Cd5ZnS5Se (space group P2), +3% uniaxial strain along [001]; r2SCAN; electron effective mass: 0.15 m_e
HfZrSe4 (space group Pc); PBE; density: 6.947 g/cm³; mean distance to the nearest neighbour: 2.656 Å; lattice constant a: 6.421 Å; lattice constant b: 6.723 Å; lattice constant c: 6.485 Å; β of the conventional cell: 90.51 °
MgCdTe2 (space group R3m), keeping the MgZnTe2 lattice; PBEsol; lowest optical phonon at the zone centre (negative if imaginary): 13.18 cm⁻¹
TiSiO4 (space group P321); PBE; hole mass (harmonic mean over directions): 1.475 m_e
Li2GeS3 (space group Cc); optB88-vdW; formation energy: -1.07 eV/atom
WMoTe4 (space group P-6m2), -1.5% biaxial strain in the (0001) plane; LDA; hole mass (harmonic mean over directions): 0.564 m_e
Hf2Zr2Se4Te3S, atomically thin sheet, +1% uniaxial strain along the shortest lattice vector; CHGNet 0.3.0 (machine-learned potential); energy relative to the unstrained cell: 0.196 meV/atom; uniaxial stress, positive in tension: 0.158 N/m
PdPt3Ge2Si2 (space group Pm); SevenNet-l3i5 (machine-learned potential); lowest optical phonon at the zone centre (negative if imaginary): 23.02 cm⁻¹
α-ZrSi (space group Pnma); LDA; volume: 16.9 Å³/atom [experiment: volume = 17.41 Å³/atom (diffraction)]
galena (PbS) (space group Fm-3m), (001) in-plane biaxial strain of +2.25%; MS2; energy relative to the unstrained cell: 11.27 meV/atom; mean in-plane stress, positive in tension: 3.041 GPa
GaAlNAs (space group P3m1); r2SCAN; volume: 16.5 Å³/atom
Co3Pt2Pd (space group P4/mmm), +1.6% uniaxial strain along [110]; EAM (force field); volume: 13.0 Å³/atom